Task: estimate the HISS result for AgRbH₂Br₄ (I222, #23) (remark: doubtful).
Answer: hole effective mass (harmonic mean over directions) 1.625 m_0

Q: What does TPSS give for WTaS₂Se₂ (P3m1, #156)?
A: The density of electronic states g(E) within roughly 0.4 eV on either side of the Fermi level is 0.359 states/eV per atom.

Task: estimate the AM05 result for the (10-10) surface of YRh2Sn (P63/mmc) (7.7 Å film).
Answer: E_vac − E_F 3.46 eV

Q: What does EAM (force field) give for the Pt-Pd-Ni compound PtPd₃Ni₄ (I4/mmm, #139)?
A: The lowest zone-center optical phonon frequency (negative if imaginary) is 95.01 cm^-1.

Q: What does r²SCAN+rVV10 give for HfCu₂S₂Se (C2/m, #12)?
A: The calculated lowest direct bandgap is 1.107 eV.

Q: What does PET-OMat-S (machine-learned potential) give for Ag substituting for Ni (site 1 of 2) in Hf2TiPd2Ni2Sb4 (P1) (1 in 6)?
A: The substitution energy is 1.38 eV.

Q: What does PBEsol+DMFT give for a neutral nitrogen interstitial (Nᵢ) in ScMnFeB₂ (scandium manganese iron boride) (I4̄m2, #119) (simulation box of 25 atoms)?
A: The largest long-lived d-shell local moment in the paramagnetic state is 1.004 Bohr magnetons and the largest instantaneous d-shell magnetic moment is 2.148 Bohr magnetons.

Task: estimate the r²SCAN result for SrTeO₄ (P2/c, #13).
Answer: mean atomic volume 14.6 Å3/atom
Experimentally, SrTeO4 (Pbcn) has a volume of 15.40 Å³/atom (295 K, diffraction).